Calculated properties

DFT-PBE gives GdScO3 (P-3m1) (SL with (m, n) = (2, 2)) a hole mass (harmonic mean over directions) of 1.187 m_e and a largest spin moment on one atom of 6.741 μB.
DFT (r2SCAN) gives TaWS2Se2 (Pm) a density of states within about 0.4 eV of the Fermi level of 0.382 states/eV per atom.
DFT (r2SCAN) predicts that a sheet of WO2 (remark: doubtful: it includes the strain energy of another functional's geometry) has a formation energy of -2.05 eV/atom.
DFT (LDA) predicts that ordered MoS0.75SeTe0.25 (P3m1) has a volume of 18.9 Å³/atom.
LDA+U predicts that a 2D sheet of CoCl2 (bilayer, 0° twist, Cl over deeper-lying Cl) has a largest spin moment on one atom of 2.641 μB.
DFT (r2SCAN) gives La3Lu (Imm2) a calculated band gap of 0.00 eV.
PET-OMAD-S (machine-learned potential) predicts that ordered Ta0.5Nb0.5Sb2 (P2/c) (SL with (m, n) = (2, 2)) has a bulk modulus of 105 GPa.
optB88-vdW predicts that Ni7Si4 (P-6m2) has a density of states within about 0.4 eV of the Fermi level of 0.496 states/eV per atom.
GFN1-xTB (tight binding) predicts that ordered Si2Sn0.5Ge0.5C (Pm) (SL with (m, n) = (1, 1)) has a calculated band gap of 0.26 eV.
MACE-MPA-0+D3(BJ) (machine-learned potential) gives CuAgIn2S4 (P-4m2) (1 + 1 superlattice) a formation energy of -0.51 eV/atom.
DFT-PBEsol gives ordered Ba0.5Sr0.5Al4 (P4/nmm) (SL with (m, n) = (2, 2)) a density of 3.267 g/cm³, a mean distance to the nearest neighbour of 2.812 Å, a lattice constant a of 4.465 Å, a lattice constant c of 22.48 Å, a mean distance from Ba to its 16 nearest neighbours of 3.519 Å and a mean distance from Sr to its 16 nearest neighbours of 3.491 Å.
PET-MAD-S 1.6+D3(BJ) (machine-learned potential) predicts that ordered Si0.5Ge0.5Te0.5S1.5 (P1) (SL with (m, n) = (1, 1)) has a shear modulus (Hill average) of 16.13 GPa, a Young's modulus (Hill average) of 40.25 GPa, a highest zone-centre vibration of the computed cell of 506.3 cm⁻¹, a Poisson's ratio (Hill average) of 0.248, a longitudinal speed of sound in a polycrystal of 3.694 km/s and a transverse speed of sound in a polycrystal of 2.139 km/s.
DFT-PBE gives ordered Ge0.5Si0.5O2 (P21) (remark: doubtful: it includes the strain energy of another functional's geometry) a formation energy of -2.15 eV/atom.
PBE+D3+SOC gives a sheet of Ga2SeS (two layers, turned 180°, S over a hollow) (remark: doubtful) an ionization potential of 5.41 eV.
optB88-vdW gives a 2D sheet of WS2 an electron affinity of 4.14 eV.
PBE+D3(BJ) gives a 2D sheet of GaS (bilayer, 180° twist, S above a hollow site) a lattice constant a of 3.606 Å, a mean distance to the nearest neighbour of 2.356 Å, a height between the outermost atoms of 12.38 Å and a spacing of the two layers' centres of 7.708 Å.
DFT-PBE gives bct Sn (I4/mmm) a density of states within about 0.4 eV of the Fermi level of 0.546 states/eV per atom, a Drude plasma energy (mean over directions) of 10.78 eV, a Drude plasma energy (in the basal plane) of 10.90 eV, a Drude plasma energy (along c) of 10.53 eV, a resistivity times mean free path, ρλ (mean over directions) of 6.464 10⁻¹⁶ Ω m² and a resistivity times mean free path, ρλ (in the basal plane) of 6.283 10⁻¹⁶ Ω m².
GW (G₀W₀@PBE) predicts that ordered Mg0.5Zn0.5O (P3m1) (SL with (m, n) = (1, 1)) has a calculated band gap of 3.30 eV. Experimentally, Mg0.5Zn0.5O (alloy, P63mc) has a band gap of 4.5 eV (film).
hybrid DFT (HSE06) gives a 2D sheet of Sb2SeTe2 (2L, θ = 180°, Se atop Te) a calculated smallest direct gap of 0.665 eV.
PET-OMat-S (machine-learned potential) predicts that EuIn2Si2 (P4mm) has a volume of 29.2 Å³/atom.
HSEsol gives a 2D sheet of BiSbSe2Te (bilayer, one layer rotated by 180°, Se directly above Se) (remark: doubtful) an ionization potential of 5.81 eV.
DFT-PBE gives Fe4Co2AgAu (Pmmm) (SL with (m, n) = (2, 2)) a mean distance from Au to its 12 nearest neighbours of 2.742 Å.
DFT (r2SCAN) gives ordered In0.5Al0.25Ga0.25Sb (Pm) (SL with (m, n) = (2, 2)) a formation energy of -0.22 eV/atom.
revTPSS predicts that MnNiSTe (P3m1) (remark: doubtful) has a magnetic moment of 0.77 μB/atom.
rev-vdW-DF2 predicts that a 2D sheet of BSb (2L, parallel, top-layer Sb over bottom-layer B) has a lattice constant a of 3.702 Å, a mean distance to the nearest neighbour of 2.213 Å, a height between the outermost atoms of 3.667 Å and a spacing of the two layers' centres of 3.105 Å.
PET-OMat-S (machine-learned potential) gives Li4GaBSb2 (R-3m) (SL with (m, n) = (2, 2)) a formation energy of 0.01 eV/atom.
MS2 gives Na2BiSbS3Te (Cm) (1 + 1 superlattice) an electron effective mass of 0.24 m_e.
PBE+D3(BJ) predicts that a sheet of GeSSe has a lattice constant a of 3.506 Å, a mean distance to the nearest neighbour of 2.479 Å and a height between the outermost atoms of 2.910 Å.
DFT-PBE gives ordered Cd0.75Zn0.25S0.5Te0.25Se0.25 (Pm) (SL with (m, n) = (2, 2)) a mean distance from Se to its 4 nearest neighbours of 2.636 Å and a mean distance from Te to its 4 nearest neighbours of 2.769 Å.
PBE+D3(BJ) predicts that a 2D sheet of InSe has a lattice constant a of 4.027 Å, a mean distance to the nearest neighbour of 2.663 Å and a height between the outermost atoms of 5.391 Å.
DFT (r2SCAN) predicts that BaPbHf2O6 (P4/mmm) has a density of 9.323 g/cm³, a mean distance to the nearest neighbour of 2.237 Å, a lattice constant a of 4.142 Å, a lattice constant c of 8.279 Å and a mean distance from Hf to its 6 nearest neighbours of 2.071 Å.
MACE-MPA-0+D3(BJ) (machine-learned potential) predicts that Li2SrTaNbO7 (I4mm) (1 + 1 superlattice) has a formation energy of -2.91 eV/atom.